Calculated properties

DFT (LDA) predicts that cubic Li2RhGa (space group F-43m, #216) has a density of states N(E) averaged over approximately E_F ± 0.2 eV of 0.321 states/eV per atom and an avg. Fermi velocity v_F of 7.923 10⁵ m/s.
DFT-PBE gives AlB2-type ScB2 (space group P6/mmm) (at 6 GPa) a V/N of 9.7 A^3/atom. Experiment gives ScB2 (P6/mmm) at ambient pressure a volume of 10.08 Å³/atom (diffraction).
PET-OMAD-S (machine-learned potential) predicts that antiperovskite Sc3InB (space group Pm-3m, #221) has a V/N of 19.9 A^3/atom. Experiment gives it a volume of 18.96 Å³/atom (diffraction).
DFT-PBEsol predicts that α-quartz SiO2 (space group P3121, #152) ((0001) plane strained biaxially by -1%) has a lattice parameter a of 4.909 Å, a lattice parameter c of 5.464 Å, a theoretical density of 2.625 g/cm³, a mean nearest-neighbour distance of 1.620 Å, a d_min(Si–first shell) of 1.620 Å and a maximum distance from Si to its first-shell neighbors of 1.625 Å. As measured, unstrained SiO2 (quartz (low, below 573 C), P3121) has a = 4.913, c = 5.404 Å. As measured, unstrained SiO2 (α-quartz (low quartz), P3121) has a density of 2.65 g/cm³.
HSE06@PBE predicts that matlockite-type BaFI has a calculated E_g (direct) of 4.812 eV.
rSCAN gives cubic ZnSe a V/N of 22.7 A^3/atom. In experiments on ZnSe (F-43m), the volume is 22.76 Å³/atom (diffraction).
RPBE predicts that tetragonal Ti2WAl5 (space group P4/mmm, #123) has a V/N of 16.1 A^3/atom.
DFT-r2SCAN gives cubic NbWMo2 (space group Fm-3m, #225) a V/N of 16.2 A^3/atom.
DFT-PBEsol gives rhombohedral MgZnO2 (space group R-3m, #166) a lattice parameter a of 3.007 Å, a lattice parameter c of 14.62 Å, a theoretical density of 5.295 g/cm³ and a mean nearest-neighbour distance of 2.111 Å.
PET-OMAD-S (machine-learned potential) predicts that cubic Sc4As3P (space group Pm-3m, #221) has a transverse acoustic velocity v_T in polycrystalline form of 3.352 km s⁻¹ and a Debye temperature (elastic) of 412.9 K.
DFT (LDA) predicts that rock-salt SrS (space group Fm-3m, #225) has a calculated E_g (direct) of 2.614 eV. Measurements on SrS (Fm-3m) find a smallest direct gap of 4.83 eV (NaCl structure, 2 K, at X).
DFT (LDA) predicts that cubic VFeSb (space group F-43m, #216) has a V/N of 15.2 A^3/atom.
DFT-PBEsol gives tetragonal GeS2 (space group I-42d) a lattice parameter a of 5.576 Å, a lattice parameter c of 9.012 Å, a theoretical density of 3.242 g/cm³ and a mean nearest-neighbour distance of 2.229 Å. Experiment gives it a = 5.48, c = 9.14 Å (II). Experiment gives GeS2 (phase not stated) a density of 2.94 g/cm³ (287 K).
TPSS predicts that AlB2-type ZrB2 has a density of states N(E) averaged over approximately E_F ± 0.4 eV of 0.092 states/eV per atom.
PBEsol0 gives γ-CuBr (space group F-43m, #216) a calculated E_g (direct) of 2.208 eV. When it is measured, the band gap is 3.08 eV (γ, cubic, direct, at low temperature).
DFT (LDA) predicts that hexagonal La2O2S (space group P-3m1) (+1.6% biaxial strain in the (0001) plane) has a harmonic average of the effective mass of holes over crystal directions of 1.722 mₑ.
DFT-PBE gives tetragonal AlBAs2 (space group P-4m2, #115) a calculated band gap E_g of 0.63 eV.
DFT (LDA) predicts that Na3ScIn2S6 (space group C2/m) (remark: doubtful: it includes the strain energy of another functional's geometry) has an energy relative to the composition-weighted average of NaInS2 and NaScS2 in their R-3m forms of 24.52 meV atom⁻¹.
DFT-PBEsol gives rhombohedral MgSnN2 (space group R-3m, #166) a harmonic average of the effective mass of holes over crystal directions of 0.965 mₑ, a VRH shear modulus G of 124.0 GPa, a Young's modulus (Voigt–Reuss–Hill average) of 299.1 GPa, a second-order elastic constant C11 of 387.9 GPa and a second-order elastic constant C12 of 93.42 GPa.
DFT-PBEsol gives rhombohedral KYS2 (space group R-3m, #166) ((0001) plane strained biaxially by +1.5%, remaining dimensions unchanged) a mean nearest-neighbour distance of 2.863 Å, a d_min(S–first shell) of 2.755 Å and a maximum distance from S to its first-shell neighbors of 2.755 Å.
DFT-PBEsol predicts that calcite (CaCO3) (-1.5% uniaxial strain parallel to [0001]) has a CBM effective mass of 1.76 mₑ.
DFT-PBEsol predicts that antifluorite Ca2Si has a softest optical mode frequency at q = 0 (negative if unstable) of 192.7 cm⁻¹, a lattice thermal conductivity at 300 K, averaged over x, y and z of 7.441 W/mK and an orientation-averaged phonon thermal conductivity at 300 K for isotopically pure material of 7.583 W/mK.
DFT-PBEsol predicts that orthorhombic InAlN2 (space group Pmc21, #26) (remark: without LO-TO splitting) has a highest optical phonon frequency at Γ of 708 cm⁻¹.
DFT-PBE predicts that rock-salt CaS (space group Fm-3m) (+1.6% biaxial strain in the (111) plane) has a calculated E_g (direct) of 3.079 eV. As measured, unstrained CaS (NaCl type, Fm-3m) has a smallest direct gap of 5.34 eV (single crystal, 2 K, direct gap at X point).